According to HSE06 hybrid DFT, α-V$_{2}$O$_{5}$ has a calculated minimum vertical gap between the valence and conduction bands of 3.74 eV. When it is measured, the smallest direct gap is 2.3 eV (powder, diffuse reflectance).
According to HSE06 hybrid DFT, stannite Cu2CdSiTe4 [I-42m] has a calculated minimum vertical gap between the valence and conduction bands of 1.32 eV, a crystallographic density D$_{x}$ of 5.71 g/cm^3 and a decomposition energy (negative if stable) of -11 meV/atom. In experiments on it, the density is 5.8811 g/cm³ (tetragonal, calculated from X-ray cell).
At the optB86b-vdW level, Al$_{3}$PS$_{3}$ [Pmm2, orthorhombic] shows a crystallographic density D$_{x}$ of 2.31 g/cm^3 and a decomposition energy (negative if stable) of 38 meV/atom.
At the the Bethe-Salpeter equation (on r2SCAN's bands) level, MgWO4 [C2/m] (gap: G0W0) shows a S$_{1}$ exciton binding energy (BSE) of 1.810 eV, an energy of the first bright exciton relative to the lowest singlet exciton of 910 meV, an offset above S$_{1}$ of the lowest singlet exciton that is not optically dark of 35 meV, a total oscillator strength of the lowest bright exciton of 0.22 per nm³, an oscillator strength of the first bright exciton along its strongest polarization direction of 0.6 per nm³ and a ΔE$_{ST}$ of 426.4 meV.
At the r2SCAN+rVV10 level, Y4CdCl12 [C2/m] shows a volume of 32.0 Å^3/atom.
According to r2SCAN meta-GGA, TlFeOF$_{2}$ [P4/mmm, tetragonal] has a volume of 13.6 Å^3/atom.
At the r2SCAN+rVV10 level, trigonal ZnB2N2 [P-3m1, no. 164] shows a net magnetization of 0.00 μB per atom.
At the HSE06 hybrid DFT level, Ca2MgN2 [I4/mmm] shows a calculated E$_{g}$ of 0.37 eV.
According to HSE06 hybrid DFT, PtSiS [P2$_{1}$3, cubic] has a net magnetization of 0.00 μB per atom.
At the r2SCAN+rVV10 level, TlSeCN [Pbcm, orthorhombic] (remark: without LO-TO splitting) shows a highest Γ-point phonon frequency of 2062 cm-1.
According to r2SCAN meta-GGA, K2Au [I4/mcm] has a volume of 40.5 Å^3/atom.
At the r2SCAN meta-GGA level, RbAgThF$_{6}$ [P$\bar{6}$, hexagonal] shows a calculated E$_{g}$ of 3.83 eV.
At the HSE06 hybrid DFT level, Bi$_{2}$CdZrO$_{6}$ [R3, rhombohedral] shows a formation energy from the elements of -1.80 eV per atom.
According to r2SCAN+rVV10, orthorhombic Na3AuTe2 [Ibam, no. 72] has a B$_{0}$ of 21 GPa.
At the r2SCAN with the coupling to phonons level, Pd$_{3}$Pb [I4/mmm, tetragonal] shows an electronic specific heat coefficient γ calculated with r2SCAN of 3.89 mJ/(mol K²).
At the r2SCAN+rVV10 level, RbNbBr$_{6}$ [I$\bar{4}$, tetragonal] shows a volume of 34.6 Å^3/atom.
At the r2SCAN+rVV10 level, MgCdSi$_{2}$As$_{4}$ [I$\bar{4}$, tetragonal] shows a net magnetization of 0.00 μB per atom.
According to r2SCAN meta-GGA, VO$_{2}$F [P1, triclinic] has a maximum electromechanical coupling coefficient k_t² of 53.1 %, a highest longitudinal piezoelectric charge constant of 54.1 pC/N, an e$_{33}$,max of 2.11 C/m2, a maximum longitudinal piezoelectric voltage coefficient of 326.5 mV m/N, a hydrostatic piezoelectric coefficient d$_{h}$ of 38.0 pC/N and a highest piezoelectric charge constant in shear of 78.0 pC/N.
According to r2SCAN+rVV10, YBC [Cmcm, orthorhombic] has a net magnetization of 0.00 μB per atom.
At the r2SCAN+D4 level, Cd$_{2}$At$_{2}$IO$_{9}$(IO$_{3}$) [P2$_{1}$, monoclinic] shows a volume of 15.3 Å^3/atom.
At the PET-OMat, anharmonic (SCPH), static frequency at 300 K, on a structure that the potential relaxed and DFT didn't level, LiPrCl$_{4}$ [P$\bar{6}$, hexagonal] (temperature: 300) shows a static frequency of the lowest Γ-point optical phonon at 300 K from SCPH with a machine-learned potential of -49 cm-1.
According to r2SCAN meta-GGA, BaRhGe [P4/nmm] has a crystallographic density D$_{x}$ of 5.87 g/cm^3 and an atomization energy per atom of 4.55 eV per atom.
At the HSE06 hybrid DFT level, Zr(SO$_{4}$)$_{2}$ [P$\bar{3}$m1, trigonal] shows a calculated E$_{g}$ of 5.54 eV.
According to r2SCAN meta-GGA, TaH2 [P63mc] has a formation energy from the elements of -0.14 eV per atom.